Computed values

r2SCAN meta-GGA predicts that half-Heusler niobium iron antimonide has a lattice parameter a of 5.923 Å. Experimentally, it has a = 5.95 Å (half-Heusler, ceramic).

rVV10 gives Fe substituting for Mo in WMoSSe3 (Pmn21) (1 in 4) a lattice parameter a of 3.313 Å, a b of 5.760 Å, a unit-cell parameter c of 12.96 Å, a ⟨dNN⟩ (dopant site, 6-fold coordination) of 2.493 Å and a per-atom volume change ΔV/V0 of -0.255 %.

DFT (PBEsol) gives L10 MnGa (P4/mmm) a lattice parameter a of 2.671 Å and a unit-cell parameter c of 3.577 Å.

DFT (PBEsol) gives S_P (site 2 of 2) in hexagonal dimanganese phosphide (P-62m, hexagonal) (1-in-9 replacement) a lattice parameter a of 5.936 Å, a unit-cell parameter c of 3.268 Å, a ⟨dNN⟩ (dopant site, 9-fold coordination) of 2.254 Å and a per-atom volume change ΔV/V0 of -0.475 %.

DFT (PBE) predicts that monoclinic Mn2AlSb (P21, monoclinic) has a lattice parameter a of 4.938 Å, a b of 4.992 Å, a unit-cell parameter c of 4.944 Å, a crystallographic density Dx of 7.048 g/cm³, an average nearest-neighbor distance ⟨dNN⟩ of 2.535 Å and a β (conventional cell) of 90.59 degrees.

r2SCAN meta-GGA predicts that Sn substituting for Ge (site 2 of 3) in Si5C2Ge3 (Cm) (1 in 9) has a lattice parameter a of 11.80 Å, a b of 3.588 Å, a unit-cell parameter c of 8.910 Å, a ⟨dNN⟩ (dopant site, 4-fold coordination) of 2.464 Å and a per-atom volume change ΔV/V0 of 1.937 %.

DFT (PBE) predicts that N substituting for O (next to 2 Zr) in Pb2ZrTiO6 (Pmm2) (8.33% N) has a lattice parameter a of 4.112 Å, a b of 8.000 Å and a ⟨dNN⟩ (dopant site, 2-fold coordination) of 2.139 Å.

DFT (PBE) predicts that B_Al (next to 5 Al and 7 Cu) in monoclinic Cu3Al4 (C2/m, monoclinic) (1-in-20 replacement) has a lattice parameter a of 8.655 Å, a b of 2.841 Å, a unit-cell parameter c of 8.053 Å, a ⟨dNN⟩ (dopant site, 12-fold coordination) of 2.668 Å and a per-atom volume change ΔV/V0 of -0.641 %.

DFT-LDA predicts that Cl_O (2-fold site) in tetragonal titania (I4/mmm, tetragonal) (x_Cl = 6.25%) has a lattice parameter a of 8.735 Å, a unit-cell parameter c of 3.766 Å, a ⟨dNN⟩ (dopant site, 2-fold coordination) of 2.236 Å and a per-atom volume change ΔV/V0 of 3.875 %.

DFT (PBE) gives tetragonal ordered Hf0.25Zr0.75O2 (P-4m2, tetragonal) a lattice parameter a of 3.614 Å, a unit-cell parameter c of 10.54 Å, a crystallographic density Dx of 7.001 g/cm³, an average nearest-neighbor distance ⟨dNN⟩ of 2.076 Å and a mean bond length at the Zr site for 4-fold coordination of 2.078 Å.

DFT (PBEsol) predicts that Pb_Al (site 1 of 4) in triclinic Al4BAs4Sb (P1, triclinic) (1-in-12 replacement) has a lattice parameter a of 3.951 Å, a b of 5.651 Å, a unit-cell parameter c of 10.63 Å, a ⟨dNN⟩ (dopant site, 4-fold coordination) of 2.784 Å and a per-atom volume change ΔV/V0 of 1.946 %.

r2SCAN meta-GGA predicts that tetragonal ZnAlGaSe4 (I-4, tetragonal) has a lattice parameter a of 5.568 Å and a unit-cell parameter c of 10.94 Å.

DFT (PBE) gives O_N (site 3 of 6) in trigonal Hf2TiNb3N6 (P3m1, trigonal) (x_O = 16.7%) a lattice parameter a of 3.028 Å, a unit-cell parameter c of 16.64 Å, a ⟨dNN⟩ (dopant site, 6-fold coordination) of 2.308 Å and a per-atom volume change ΔV/V0 of 1.049 %.

r2SCAN meta-GGA gives PbCl2-type ThS2 (Pnma) a lattice parameter a of 7.289 Å, a b of 4.310 Å and a unit-cell parameter c of 8.646 Å. As measured, it has a = 7.263, b = 4.267, c = 8.617 Å (diffraction, on the paper's own axes).

PBE+D3(BJ) gives rhombohedral yttrium monochloride (R-3m, rhombohedral) a lattice parameter a of 3.683 Å, a unit-cell parameter c of 27.96 Å, a crystallographic density Dx of 3.772 g/cm³, an average nearest-neighbor distance ⟨dNN⟩ of 2.759 Å and an average spacing between adjacent layers of 9.320 Å.

PBE+D3(BJ) gives monoclinic In6Se3Te2S (Cm, monoclinic) a lattice parameter a of 7.112 Å, a b of 12.31 Å, a unit-cell parameter c of 8.782 Å, a crystallographic density Dx of 5.434 g/cm³, an average nearest-neighbor distance ⟨dNN⟩ of 2.657 Å and a β (conventional cell) of 105.4 degrees.

r2SCAN meta-GGA predicts that Sb substituting for Sn in Cs2SnBrI5 (I4mm) (1 in 4) has a lattice parameter a of 8.307 Å, a unit-cell parameter c of 11.68 Å, a ⟨dNN⟩ (dopant site, 6-fold coordination) of 2.894 Å and a per-atom volume change ΔV/V0 of -0.180 %.

DFT (PBE) gives Bi_Pb in tetragonal Ca3PbF8 (P4/mmm, tetragonal) (1-in-4 replacement) a lattice parameter a of 3.947 Å, a unit-cell parameter c of 11.48 Å, a ⟨dNN⟩ (dopant site, 8-fold coordination) of 2.524 Å and a per-atom volume change ΔV/V0 of -0.222 %.

DFT (PBE) gives InGaAsSb (R3m) a lattice parameter a of 4.386 Å and a unit-cell parameter c of 43.15 Å.

DFT (PBEsol) gives SrCu2Sb2 (P4/nmm) a lattice parameter a of 4.524 Å and a unit-cell parameter c of 10.66 Å. Measurements on SrCu2Sb2 (P4/nmm) find a = 4.516, c = 10.901 Å (CaBe2Ge2-type tetragonal, 300 K, powder XRD).

DFT (PBEsol) gives TaSbO5 (Amm2) a lattice parameter a of 3.841 Å, a b of 3.863 Å and a unit-cell parameter c of 13.03 Å.

DFT (PBEsol) gives tetragonal Ba2GaTaO6 (P4/mmm, tetragonal) a lattice parameter a of 4.008 Å and a unit-cell parameter c of 8.151 Å.

DFT (PBEsol) gives monoclinic Ge2Si3C3Sn2 (Cm, monoclinic) a lattice parameter a of 6.213 Å, a b of 3.587 Å and a unit-cell parameter c of 15.03 Å.

DFT (PBE) predicts that monoclinic ordered In0.5Ga0.5AlO3 (Cm, monoclinic) has a lattice parameter a of 12.49 Å, a b of 3.084 Å, a unit-cell parameter c of 5.959 Å, a crystallographic density Dx of 4.975 g/cm³, an average nearest-neighbor distance ⟨dNN⟩ of 1.873 Å and a β (conventional cell) of 103.5 degrees.

DFT (PBEsol) gives orthorhombic ordered W0.5Mo0.5N (Imm2, orthorhombic) a lattice parameter a of 2.843 Å, a b of 5.694 Å, a unit-cell parameter c of 4.928 Å, a crystallographic density Dx of 12.81 g/cm³, an average nearest-neighbor distance ⟨dNN⟩ of 2.153 Å and a shortest interatomic distance of 2.153 Å.

DFT (PBE) gives V substituting for Ta in TaNbP2 (P-6m2) (1 in 9) a lattice parameter a of 3.313 Å, a unit-cell parameter c of 6.665 Å, a ⟨dNN⟩ (dopant site, 6-fold coordination) of 2.487 Å and a per-atom volume change ΔV/V0 of -0.746 %.

DFT (PBEsol) predicts that tetragonal ordered W0.75Mo0.25O3 (P4/mmm, tetragonal) has a lattice parameter a of 7.608 Å, a unit-cell parameter c of 3.804 Å, a crystallographic density Dx of 6.332 g/cm³, an average nearest-neighbor distance ⟨dNN⟩ of 1.900 Å and a mean bond length at the W site for 6-fold coordination of 1.903 Å.

DFT (PBEsol) predicts that NbRuCoAl (P4mm) has a lattice parameter a of 3.060 Å, a unit-cell parameter c of 5.809 Å, a crystallographic density Dx of 8.545 g/cm³, an average nearest-neighbor distance ⟨dNN⟩ of 2.583 Å and a shortest interatomic distance of 2.571 Å.

DFT (PBEsol) predicts that Mn substituting for V in Fe2VN3 (P3m1) (1 in 4) has a lattice parameter a of 2.983 Å, a unit-cell parameter c of 7.370 Å, a ⟨dNN⟩ (dopant site, 4-fold coordination) of 1.850 Å and a per-atom volume change ΔV/V0 of -1.038 %.

PBE+D3(BJ) gives Sb_Pt (next to 2 Se and 4 Te) in monoclinic ordered PtS0.2SeTe0.8 (Cm, monoclinic) (x_Sb = 10%) a lattice parameter a of 33.64 Å, a b of 3.882 Å, a unit-cell parameter c of 5.047 Å, a ⟨dNN⟩ (dopant site, 6-fold coordination) of 2.876 Å and a per-atom volume change ΔV/V0 of 3.015 %.

DFT (PBE) predicts that Al8N5P3 (P3m1) has a lattice parameter a of 3.395 Å and a unit-cell parameter c of 22.28 Å.

DFT (PBE) predicts that GaAlPSb (P3m1) has a lattice parameter a of 4.121 Å, a unit-cell parameter c of 6.822 Å, a crystallographic density Dx of 4.129 g/cm³, an average nearest-neighbor distance ⟨dNN⟩ of 2.468 Å and a mean bond length at the P site for 4-fold coordination of 2.455 Å.